Simulation summary

r2SCAN+U+rVV10 predicts that TaVO5 [P21/c] has a V/N of 11.0 Å^3/atom. Measurements on TaVO5 (Pnma) find a volume of 16.19 Å³/atom (diffraction).
DFT (r2SCAN) predicts that NiGe64 [R-3m] has a V/N of 22.6 Å^3/atom.
DFT (r2SCAN) predicts that Sc2Al2Si2C5 [R-3m] has a V/N of 11.3 Å^3/atom.
DFT (r2SCAN) gives Zn3N2 (zinc nitride) [C2/m] a V/N of 12.4 Å^3/atom.